First-principles data

r²SCAN+rVV10 predicts that AuCu2Ag (space group No. 47) has an average Fermi velocity of 10.88 10⁵ m/s. SCAN+rVV10 gives NbW2Mo (space group F-43m) an average Fermi velocity of 7.716 10⁵ m/s. WC predicts that SrHfAu2 (space group No. 123) (on the lattice of SrHfPd2) (remark: doubtful) has an average Fermi velocity of 3.881 10⁵ m/s. DFT (LDA) gives TiPtNiZn (space group I-4m2) (-0.75% uniaxial strain along [100]) an average Fermi velocity of 1.526 10⁵ m/s, an energy relative to the unstrained structure of 0.144 meV/atom and a uniaxial normal stress (compression negative) of -0.502 GPa. r²SCAN+D3(BJ) gives L12 Ag3Mg (space group Pm-3m) (remark: doubtful) an average Fermi velocity of 12.85 10⁵ m/s. SOGGA gives In2SnPb (space group No. 119) (remark: doubtful) an average Fermi velocity of 9.837 10⁵ m/s. hybrid DFT (HSE06) predicts that Ta2MoGa (space group No. 123) (remark: doubtful) has an average Fermi velocity of 4.502 10⁵ m/s. DFT (LDA) predicts that Lu3Zr (space group Pm-3m) (remark: doubtful) has an average Fermi velocity of 3.176 10⁵ m/s. BEEF-vdW predicts that Ca3Mg (space group No. 187) (remark: doubtful) has an average Fermi velocity of 2.841 10⁵ m/s. DFT-PBEsol gives Mg3Ca (space group Pm-3m) (on the lattice of Mg3Y) (remark: doubtful) an average Fermi velocity of 7.032 10⁵ m/s. WC gives CdSnSe2 (space group No. 123) (remark: doubtful) an average Fermi velocity of 7.308 10⁵ m/s. WC predicts that BaY (space group No. 164) (remark: doubtful) has an average Fermi velocity of 1.983 10⁵ m/s. DFT (r2SCAN) gives Ba2CoGa (space group R3m) (-0.5% uniaxial strain along [11-20]) (remark: doubtful) an average Fermi velocity of 1.940 10⁵ m/s. revTPSS predicts that RuCuAl2 (space group No. 160) (on the lattice of AgCuAl2) (remark: doubtful) has an average Fermi velocity of 4.482 10⁵ m/s. optB88-vdW gives ZrS (space group No. 129) (remark: doubtful) an average Fermi velocity of 4.658 10⁵ m/s. DFT (LDA) predicts that AgInTe2 (space group P3m1) (remark: doubtful) has an average Fermi velocity of 2.787 10⁵ m/s. HISS+SOC predicts that MgIn3 (space group No. 221) (remark: doubtful) has an average Fermi velocity of 14.69 10⁵ m/s. DFT (r2SCAN) gives MgSn (space group Pm-3m) (on the lattice of InSn) (remark: doubtful) an average Fermi velocity of 12.79 10⁵ m/s. LDA (VWN) predicts that HgBiP (space group P3m1) (remark: doubtful) has an average Fermi velocity of 8.299 10⁵ m/s. DFT-PBEsol gives TaZnSi2 (space group No. 123) (on the lattice of TaZnAl2) (remark: doubtful) an average Fermi velocity of 5.222 10⁵ m/s. r²SCAN+SOC predicts that Ba3Sr (space group Cmmm) (remark: doubtful) has an average Fermi velocity of 2.786 10⁵ m/s. DFT (r2SCAN) gives L10 AuCu (space group No. 123) (-2.4% uniaxial strain along [001], other dimensions held) (remark: doubtful) an average Fermi velocity of 9.958 10⁵ m/s. WC predicts that MoGeO2 (space group No. 166) has an average Fermi velocity of 6.175 10⁵ m/s. DFT-PBEsol gives Al (space group I4/mmm) (remark: doubtful) an average Fermi velocity of 14.79 10⁵ m/s. DFT (LDA) gives ordered AuMg0.5Zn0.5 (space group No. 123) (remark: doubtful) an average Fermi velocity of 13.42 10⁵ m/s. In the lab, unstrained V (Im-3m) shows a plasma energy of 5.2 eV, a plasma energy of 5.29 eV (from infrared Drude fit, optical) and a plasma energy of 5.16 eV (Drude fit by eye to infrared optical constants). DFT (LDA) gives V (space group No. 229) (+1.5% uniaxial strain along [111]) an average Fermi velocity of 3.928 10⁵ m/s, an orientationally averaged unscreened plasma frequency of 8.271 eV, a Drude plasma frequency for light polarized in the basal plane of 8.242 eV, a c-axis unscreened plasma energy of 8.330 eV, a product of resistivity and electron mean free path, averaged over directions of 3.398 10⁻¹⁶ Ω m² and a product of resistivity and electron mean free path in the ab plane of 3.444 10⁻¹⁶ Ω m². DFT-PBEsol predicts that AuPbAs (space group No. 156) (remark: doubtful) has an average Fermi velocity of 9.436 10⁵ m/s. DFT-PBEsol predicts that Nb2CrCu (space group No. 225) (remark: doubtful) has an average Fermi velocity of 3.459 10⁵ m/s. HISS gives MgScRhSn (space group No. 216) (remark: doubtful) an average Fermi velocity of 8.205 10⁵ m/s. r²SCAN+D3(BJ)-ATM predicts that LaY2Sn (space group No. 123) (remark: doubtful) has an average Fermi velocity of 3.010 10⁵ m/s. DFT (r2SCAN) predicts that AgAuIn2 (space group No. 38) (on the lattice of AgZnIn2) (remark: doubtful) has an average Fermi velocity of 11.81 10⁵ m/s. HISS predicts that AgCuAl2 (space group R3m) (remark: doubtful) has an average Fermi velocity of 8.797 10⁵ m/s.